DFT results

Li$_{4}$O$_{22}$PoTa$_{7}$ [#146]
functional: r2SCANh
volume: 12.2 Å³ per atom

Cu$_{3}$Ir [#193]
functional: r²SCAN
volume: 12.4 Å³ per atom

HfReSi [P-62m]
functional: r²SCAN
volume: 15.7 Å³ per atom

AgCu$_{2}$S$_{2}$TaTe$_{2}$ [#35]
functional: r²SCAN
volume: 25.8 Å³ per atom

ordered IrTe$_{1.5}$Se$_{1.5}$ [#31]
functional: r2SCAN+rVV10
volume: 23.1 Å³ per atom

FeTe [Cmc21]
functional: r2SCAN+rVV10
volume: 27.7 Å³ per atom
expt.: FeTe (P63/mmc): volume 17.67 Å³/atom (diffraction)

Hg4SiTe6 [P213]
functional: r2SCAN+rVV10
volume: 33.1 Å³ per atom

LaAcN2 [Cm], non-spin-polarized
functional: r2SCAN+rVV10
volume: 19.9 Å³ per atom

La6FeTe8 [I-4]
functional: r2SCAN+rVV10
volume: 30.4 Å³ per atom

BaCo$_{3}$O$_{6}$ [#63]
functional: r2SCAN+rVV10
volume: 12.5 Å³ per atom

In$_{26}$LiP$_{26}$W [#216]
functional: r²SCAN
volume: 25.9 Å³ per atom

La2AlRuO6 [P21/c]
functional: r²SCAN
volume: 11.8 Å³ per atom